DFT results

cubic TiRh7 in Fm-3m, +3% (001) biaxial strain, out-of-plane dimension fixed by DFT-PBEsol -> calculated electronic band gap 0.00 eV
Mo2Ir in I4/mmm by MACE-MPA-0 (machine-learned potential) -> heat of formation -0.10 eV/atom
tetragonal Rb5AgSOTe in P4mm by DFT-r2SCAN -> calculated electronic band gap 1.90 eV
CsBeBrCl2 in Cc, +1.2% uniaxial strain along [100] by DFT-r2SCAN -> V/N 31.7 Å³ per atom
trigonal HgZnSSe in P3m1, +3% (0001) biaxial strain, out-of-plane dimension fixed by ωB97X -> calculated electronic band gap 4.86 eV
ZrNbN2 in C2/m by SevenNet-0 (machine-learned potential) -> V/N 11.8 Å³ per atom
orthorhombic Hf2RuN in Immm by DFT-PBEsol -> V/N 15.2 Å³ per atom
tetragonal Ta2NbIr in P4_2/mmc by SevenNet-l3i5 (machine-learned potential) -> V/N 17.4 Å³ per atom
BiMoN3 in Cmcm by DFT-HSE06 -> calculated minimum vertical band gap 1.808 eV
rhombohedral La3Au3SbP2H3 in R3 by r2SCAN0 -> calculated minimum vertical band gap 1.685 eV
orthorhombic Hg2Be3S2Te3 in Imm2 by HISS -> V/N 23.2 Å³ per atom
Föppl-structure dilithium peroxide, (0001) in-plane biaxial strain of -0.8% by DFT-HSE06 -> calculated electronic band gap 4.23 eV; vs expt.: unstrained LiO (P63/mmc): optical gap 3.0 eV (powder, 295 K, UV/Vis diffuse reflectance)
tetragonal Ni4AuAl3 in P4/mmm by DFT-r2SCAN -> electrical resistivity at 300 K 7.9 μΩ-cm
Bi2Te2O7 in C2/m, -2% uniaxial strain along [100] by DFT-r2SCAN -> V/N 16.9 Å³ per atom
rhombohedral ordered Ga0.5Al0.5As in R3m, at the lattice parameters of GaAlP2 by LAK -> calculated minimum vertical band gap 1.373 eV
orthorhombic MgIr3 in Imm2, (001) in-plane biaxial strain of -0.75% by DFT (LDA) -> V/N 13.9 Å³ per atom
Cu2CdSnS2Se2 in C2, +1.5% biaxial strain in the (001) plane by r2SCAN+rVV10 -> V/N 22.8 Å³ per atom
hexagonal Ag3In in P6_3/mmc, at the lattice parameters of Pd3In by DFT-PBEsol -> electrical resistivity at 300 K 3.6 μΩ-cm
rhombohedral LaFeCo2 in R-3m by WC -> DOS near EF (about ±0.2 eV) 1.200 states/eV per atom, ⟨vF⟩ 2.248 10⁵ m/s, spin polarisation in the vicinity of the Fermi level -24.38 %, highest spin moment of any atom 2.070 μ_B
PtLi2In in P4/mmm, on the lattice of PtAu2In by DFT (LDA) -> DOS near EF (about ±0.2 eV) 0.348 states/eV per atom, ⟨vF⟩ 7.977 10⁵ m/s
SrCaN4 in C2, +2% uniaxial strain along [010] by TASK -> DOS near EF (about ±0.2 eV) 0.441 states/eV per atom
YGa2AlN4 in Pmm2, on the lattice of ScGa2AlN4 by DFT-HSE06 -> calculated electronic band gap 3.16 eV
monoclinic In4N3As in Pm by PET-OMat-S (machine-learned potential) -> lowest zone-center optical phonon frequency (negative if imaginary) 50.32 cm-1
Mg2GeSiAs4 in I-4, on the lattice of Mg2SnSiAs4 by LAK -> calculated minimum vertical band gap 1.430 eV
rhombohedral Sn2GaO in R3m by DFT-r2SCAN -> DOS near EF (about ±0.2 eV) 0.356 states/eV per atom, ⟨vF⟩ 8.802 10⁵ m/s
trigonal BaCaCu2Ga2 in P-3m1 by PET-OMAD-S (machine-learned potential) -> bulk modulus B 46 GPa
monoclinic BaCa3CdTe5 in Cm by AM05 -> CBM effective mass 0.67 m0
cubic magnesium methanide in Fm-3m, +2.25% (110) biaxial strain, out-of-plane dimension fixed by DFT-PBEsol (remark: doubtful) -> low-frequency dielectric constant 18.6
cubic ZnCd2 in Fm-3m, at the lattice parameters of ZnSn2 by r2SCAN+rVV10 (remark: doubtful) -> DOS near EF (about ±0.2 eV) 0.373 states/eV per atom, ⟨vF⟩ 12.35 10⁵ m/s
tetragonal TiZn2Sb in I-4m2 by OFR2 -> DOS near EF (about ±0.2 eV) 0.494 states/eV per atom, ⟨vF⟩ 3.916 10⁵ m/s
Sr2TiSnO6 in I4/m by SOGGA -> heat of formation -2.76 eV/atom
tetragonal Sc2ZrN3 in I4/mmm by DFT-r2SCAN -> lowest zone-center optical phonon frequency (negative if imaginary) 206.7 cm-1